KBrF6 (R-3) (on the lattice of KClF6) was studied in r²SCAN+D4 (remark: without LO-TO splitting), where its highest phonon wavenumber at q = 0 (without LO–TO splitting) equals 569 cm⁻¹. As measured, unstrained KBrF6 (R-3) has a highest zone-centre phonon of 566 cm⁻¹ (powder, Raman spectroscopy at room temperature).
Within PBEsol, Y<sub>3</sub>LuNi<sub>4</sub>Sb<sub>4</sub> (No. 215) is found to have an E<sub>f</sub> of -0.93 eV/atom.
Within PBEsol, TiWVC3 (P3m1) (-0.5% biaxial strain in the (10-10) plane) is found to have a DOS near E<sub>F</sub> (about ±0.2 eV) of 0.460 states/eV per atom, a strain energy per atom of 1.016 meV/atom and a direction-averaged in-plane stress σ<sub>ip</sub> (positive for tension) of -3.397 GPa.
BaNiSn2 (R-3m) (on the lattice of BaPdSn2) was studied in PBEsol (remark: without LO-TO splitting), where its highest phonon wavenumber at q = 0 (without LO–TO splitting) equals 142 cm⁻¹.
Within mBJ, RbOsF<sub>6</sub> (No. 166) is found to have a maximum spin magnetic moment on a single atom of 2.609 μ_B.
Within r2SCAN, ZrCo<sub>2</sub>As<sub>2</sub> (No. 139) (cell parameters taken from ZrCo<sub>2</sub>P<sub>2</sub>) is found to have an average nearest-neighbor distance ⟨d<sub>NN</sub>⟩ of 2.319 Å and an average of the 5 shortest interatomic distances from the As site of 2.208 Å.
Within r2SCAN, TaTi<sub>2</sub>Mo<sub>5</sub> (No. 139) is found to have an atomic volume of 15.9 Å³ per atom.
Within PBEsol, Cd<sub>4</sub>SnS<sub>5</sub> (No. 139) (at 0.5 GPa) is found to have an atomic volume of 20.3 Å³ per atom.
CsPbBr<sub>3</sub> (caesium lead bromide) (No. 167) (-1.5% (0001) biaxial strain) was studied in HSE06, where its atomic volume equals 41.2 Å³ per atom. Experimentally, unstrained CsPbBr3 (Pnma) has a volume of 39.66 Å³/atom (293 K, diffraction).
Within r2SCAN, AlVO<sub>4</sub> (aluminum orthovanadate) (No. 63) is found to have a D<sub>calc</sub> of 3.647 g/cc, an average nearest-neighbor distance ⟨d<sub>NN</sub>⟩ of 1.739 Å, a unit-cell parameter a of 5.498 Å, a unit cell dimension b of 8.070 Å, a c lattice constant of 5.825 Å and an average bond length from Al to its 6 closest atoms of 1.914 Å.
Within PBEsol, TaNbMoRh (F-43m) (remark: without LO-TO splitting) is found to have a highest phonon wavenumber at q = 0 (without LO–TO splitting) of 226 cm⁻¹.
Cu<sub>2</sub>InGaS<sub>4</sub> (No. 82) (cell parameters taken from Cu<sub>2</sub>InGaSe<sub>4</sub>) was studied in rVV10, where its calculated E<sub>g</sub> equals 0.00 eV.
Within r2SCAN, PdAuIn<sub>2</sub> (No. 164) (-1.5% (0001) biaxial strain) is found to have a lowest zone-center optical phonon frequency (negative if imaginary) of 93.18 cm⁻¹.
Within MACE-MPA-0 (machine-learned potential), BaGaAlSe4 (P4/nbm) (-1.5% biaxial strain in the (001) plane) is found to have a lowest zone-center optical phonon frequency (negative if imaginary) of 36.21 cm⁻¹.
Within r2SCAN, Y<sub>2</sub>ScInN<sub>4</sub> (No. 123) is found to have an E<sub>f</sub> of -1.44 eV/atom.
Within SevenNet-0 (machine-learned potential), Mg<sub>3</sub>ZnS<sub>3</sub>Te (No. 6) is found to have an E<sub>f</sub> of -1.13 eV/atom.
Within r2SCAN, Sr<sub>2</sub>TiSnO<sub>6</sub> (No. 87) is found to have an atomic volume of 12.6 Å³ per atom.
ZnAlAsSe (R3m) was studied in PET-OMat-S (machine-learned potential), where its lowest zone-center optical phonon frequency (negative if imaginary) equals 63.17 cm⁻¹, its direction-averaged lattice contribution to the thermal conductivity at 300 K equals 15.22 W/(m K), its phonon thermal conductivity κ<sub>ph</sub> in the plane normal to c at 300 K equals 15.60 W/(m K), its lattice thermal conductivity in the c direction at 300 K equals 14.46 W/(m K) and its directionally averaged lattice thermal conductivity at 300 K without isotope scattering equals 15.87 W/(m K).
Within PET-OMat-S (machine-learned potential), L12 Pt<sub>3</sub>Ag (uniaxial ε_[001] = +1.6%, ε<sub>⊥</sub> = 0) (remark: without LO-TO splitting) is found to have a highest phonon wavenumber at q = 0 (without LO–TO splitting) of 181 cm⁻¹.
Within PET-MAD-S 1.6 (machine-learned potential), CsTlZrF<sub>6</sub> (No. 149) (remark: without LO-TO splitting) is found to have a highest phonon wavenumber at q = 0 (without LO–TO splitting) of 557 cm⁻¹.
Na<sub>2</sub>ZnSiTe<sub>4</sub> (No. 82) was studied in PBEsol, where its atomic volume equals 31.8 Å³ per atom.
Within r2SCAN, Gd2B (R-3m) is found to have a DOS near E<sub>F</sub> (about ±0.2 eV) of 0.887 states/eV per atom, a mean magnitude of the group velocity on the Fermi surface of 2.396 10⁵ m/s, a spin polarization near E<sub>F</sub> of -36.36 % and a maximum spin magnetic moment on a single atom of 7.032 μ_B.
Within B3LYP, hexagonal diamond elemental silicon (+1.5% (10-10) biaxial strain) is found to have a calculated direct band gap of 2.251 eV. Experiment gives unstrained Si (Fd-3m) a smallest direct gap of 3.37 eV (298 K).
Sr<sub>3</sub>PN (No. 8) was studied in PET-OMat-S (machine-learned potential), where its atomic volume equals 28.2 Å³ per atom.
Cu<sub>4</sub>Si (No. 87) (uniaxial [001] strain of +0.75%) was studied in PBEsol, where its calculated E<sub>g</sub> equals 0.00 eV.
Within PET-OMat-S (machine-learned potential), Nb<sub>3</sub>VP<sub>4</sub> (No. 156) (remark: doubtful: it relaxed to a cell whose proportions differ from the given one's by over 8%) is found to have a lowest zone-center optical phonon frequency (negative if imaginary) of 109.2 cm⁻¹.
L12 MnNi<sub>3</sub> was studied in r2SCAN, where its lowest zone-center optical phonon frequency (negative if imaginary) equals 215.9 cm⁻¹.
Within PBEsol, Rb<sub>2</sub>CdF<sub>2</sub>I<sub>2</sub> (No. 139) ((001)-plane biaxial strain: -1.5%, cell clamped out of plane) is found to have a static dielectric constant of 7.5.
Within PBEsol, In<sub>3</sub>As<sub>2</sub>S (No. 164) is found to have an atomic volume of 22.1 Å³ per atom.
Within r2SCAN, BaNiSn<sub>3</sub> (No. 107) (+2% (001) biaxial strain) (remark: without LO-TO splitting) is found to have a highest phonon wavenumber at q = 0 (without LO–TO splitting) of 188 cm⁻¹.
Na<sub>2</sub>CaSbH (No. 123) was studied in PET-MAD-S 1.6 (machine-learned potential) (remark: without LO-TO splitting), where its highest phonon wavenumber at q = 0 (without LO–TO splitting) equals 778 cm⁻¹.
NaSr2LaSe4 (P2/m) was studied in r2SCAN, where its atomic volume equals 29.6 Å³ per atom.